{"compound": "InTe", "space_group": "Fm-3m, cubic", "expt.": "volume = 29.22 Å³/atom (diffraction)", "method": "DFT-PBE", "atomic volume [A^3/atom]": 31}